First-principles data

TlGaO2 (thallium gallium oxide) in R32
functional: r²SCAN
density: 8.13 g/cm³
energy above competing phases: -17 meV/atom
cohesive energy: 4.22 eV/atom

CaMnGeO4 in Pnma
functional: r²SCAN+U
density: 4.08 g/cm³
energy above competing phases: -16 meV/atom

HfAlLaCaO6 in Pc
functional: r²SCAN
computed band gap: 5.14 eV

PbAs2O6 in P21/m
functional: HSE06 with spin-orbit coupling where it matters, over all directions
mean electron mass: 0.67 m_e

In4CsAs3Se2 in P42/mmc
functional: r²SCAN+rVV10
volume: 30.1 Å³/atom

Ta8Al8Nd3Sr13O48 in P1
functional: r²SCAN
density: 7.03 g/cm³
energy above competing phases: 57 meV/atom

TiHf3Si4O16 in P-4m2
functional: r²SCAN
volume: 10.5 Å³/atom

LiAlC (lithium aluminum carbide) in F-43m
functional: an optimally tuned hybrid (PBE-based)
computed excess of the least direct gap over the band gap, by the optimally tuned hybrid: 2.84 eV
tuned share of exact exchange at short range: 22.3 %
spread of the Wannier function that it's tuned on: 2.20 Å²

intermetallic Er2Mg2Ru in I4/mmm
functional: r²SCAN
shear modulus: 33 GPa
Young's modulus: 83 GPa

Mg4Si7O18 in Cccm
functional: HSE
computed least direct gap: 5.63 eV

RaPb2TeSe2 in P-3m1, (01-14) surface
functional: r²SCAN+rVV10
surface energy: 0.35 J/m2

VCu3Te3Se in R3m, elements: metals
functional: r²SCAN
remark: another defect is cheaper
energy of the cheapest swap of two unlike atoms: 2.21 eV

ThRu2Si2 (thorium ruthenium silicide) in I4/mmm
functional: r²SCAN
spin polarisation of the current, negative for the minority spin: 0.00 %
lowest plasma frequency of any direction: 3.59 eV
highest plasma frequency of any direction: 5.92 eV
resistivity times mean free path: 14.3 10⁻¹⁶ Ω m²
resistivity times mean free path, along the best axis: 9.0 10⁻¹⁶ Ω m²
resistivity times mean free path, along the worst axis: 20.2 10⁻¹⁶ Ω m²

LaAuO2 in R-3m
functional: HSE
volume: 19.3 Å³/atom

PdCrO4 (palladium chromium oxide) in Cmmm, He_{i}
functional: r²SCAN
binding energy of one added He atom: -1.98 eV
volume that one added He atom takes up: 2.4 Å³
change of the cell's net moment with one He atom added: 0.00 μB

intermetallic Pd3Au7 in P-6
functional: r²SCAN
bulk modulus: 162 GPa

Cu6As (copper arsenide) in P63/m
functional: r²SCAN
shear modulus: 40 GPa
Young's modulus: 110 GPa

orthorhombic-I hafnia in Pbca
functional: HSE
computed least direct gap: 6.13 eV
density: 10.54 g/cm³
energy above competing phases: 19 meV/atom
observed: HfO2 (monoclinic, P21/c): smallest direct gap 5.61 eV (powder, 300 K, diffuse reflectance); HfO2 (tetragonal, P42/nmc): density 10.01 g/cm³ (theoretical density)

CrB6O12 in R-3
functional: r²SCAN+rVV10
density: 2.38 g/cm³
energy above competing phases: 191 meV/atom
cohesive energy: 6.19 eV/atom

AcAlO3 in Pm-3m, (210) surface
functional: r²SCAN
surface energy: 1.62 J/m2

Mn3Ga2O8 (manganese gallium oxide) in C2/m
functional: HSE
energy of formation: -1.86 eV/atom

intermetallic AcCu3 in R-3m
functional: r²SCAN+rVV10
shear modulus: 27 GPa
Young's modulus: 72 GPa

MAX-phase chromium aluminum carbide(10-12) surface, no spin
functional: GGA-PBEsol
work function: 4.13 eV

TiAuAl in P63/mmc, (11-24) surface
functional: r²SCAN
work function: 4.16 eV